{"formula": "SbMnSe3", "sg": "C2/m, No. 12", "xc": "DFT-HSE06", "largest spin moment on one atom [μB]": 3.691}
{"formula": "Ni2SiO4", "sg": "Fd-3m", "case": "spins alternating (001) planes", "xc": "DFT-PBE", "largest spin moment on one atom [μB]": 1.584, "energy relative to the ferromagnetic start [meV per Ni atom]": 16.56, "lab value": "Ni2SiO4 (Pnma): ordered moment = 2.03 μB (for Ni, 2 K, neutron powder diffraction)"}
{"formula": "FeCo2Nb2O8", "sg": "C2/c, No. 15", "xc": "DFT-r2SCAN", "largest spin moment on one atom [μB]": 3.700}
{"formula": "MnZnO2", "sg": "P1, No. 1", "xc": "DFT-HSE06", "largest spin moment on one atom [μB]": 4.014}
{"formula": "Ag5BiMnO6", "sg": "P-31c", "xc": "PBE+U", "largest spin moment on one atom [μB]": 3.450}
{"formula": "CdCl2-type nickel chloride", "xc": "DFT-r2SCAN", "largest spin moment on one atom [μB]": 1.561, "lab value": "ordered moment = 2.11 μB (for Ni)"}
{"formula": "Ca2MnVO6", "sg": "P4/mmm, No. 123", "xc": "DFT-PBEsol", "remark": "doubtful", "largest spin moment on one atom [μB]": 2.854}
{"formula": "NaTl2MnF6", "sg": "I4/mmm, No. 139", "xc": "PBE+U", "largest spin moment on one atom [μB]": 3.820}
{"formula": "GdCo9Ge4", "sg": "I4/mcm, No. 140", "xc": "PBE+U", "largest spin moment on one atom [μB]": 6.940}
{"formula": "Y8CrIn3", "sg": "P6_3mc, No. 186", "xc": "DFT-PBE", "largest spin moment on one atom [μB]": 3.140}
{"formula": "Hf2FeNi3", "sg": "P63/mmc", "xc": "DFT-PBE", "largest spin moment on one atom [μB]": 0.290}
{"formula": "LuMn3B4O12", "sg": "R32, No. 155", "xc": "PBE+U", "largest spin moment on one atom [μB]": 4.110}
{"formula": "KTiSSe", "sg": "Pmm2, No. 25", "xc": "DFT-r2SCAN", "largest spin moment on one atom [μB]": 0.796}
{"formula": "Mn2TeSe", "sg": "P3m1", "case": "spins alternating (11-20) planes", "xc": "optB88-vdW", "largest spin moment on one atom [μB]": 4.441, "energy relative to the ferromagnetic start [meV per Mn atom]": -213.7}
{"formula": "Ni6OF11", "sg": "Amm2, No. 38", "xc": "DFT-r2SCAN", "largest spin moment on one atom [μB]": 1.810}
{"formula": "Sr3FeIr2O9", "sg": "Cmcm, No. 63", "xc": "DFT-r2SCAN", "largest spin moment on one atom [μB]": 4.000}
{"formula": "CaNb2V2O11", "sg": "R-3m, No. 166", "xc": "PBE+U", "largest spin moment on one atom [μB]": 0.000}
{"formula": "CrTaN2", "sg": "Cm, No. 8", "xc": "DFT-PBEsol", "remark": "not the ground state; doubtful", "largest spin moment on one atom [μB]": 1.578}
{"formula": "EuAl2Si2", "sg": "P-3m1, No. 164", "case": "on the lattice of CaAl2Si2", "xc": "DFT-PBEsol", "largest spin moment on one atom [μB]": 6.495}
{"formula": "Mg4Ni6O13", "sg": "Fmm2", "xc": "DFT-r2SCAN", "largest spin moment on one atom [μB]": 1.860}
{"formula": "LiNbO3-type GaFeO3", "xc": "SCAN", "remark": "not the ground state", "largest spin moment on one atom [μB]": 4.156, "lab value": "GaFeO3 (Pc2_1n, Pna21): ordered moment = 3.9 μB (for Fe, Fe1 site)"}
{"formula": "TaTiV2O8", "sg": "Cm, No. 8", "case": "-1% biaxial strain in the (001) plane", "xc": "r²SCAN+D3(BJ)", "largest spin moment on one atom [μB]": 1.129}
{"formula": "KCrSe2", "sg": "R3m, No. 160", "case": "on the lattice of KTiSe2", "xc": "DFT-PBE", "largest spin moment on one atom [μB]": 3.308}
{"formula": "BaCo2AsPO8", "sg": "R3", "case": "-3% biaxial strain in the (0001) plane", "xc": "DFT-PBE", "largest spin moment on one atom [μB]": 2.574, "energy relative to the unstrained cell [meV/atom]": 12.85, "mean in-plane stress, positive in tension [GPa]": -5.266}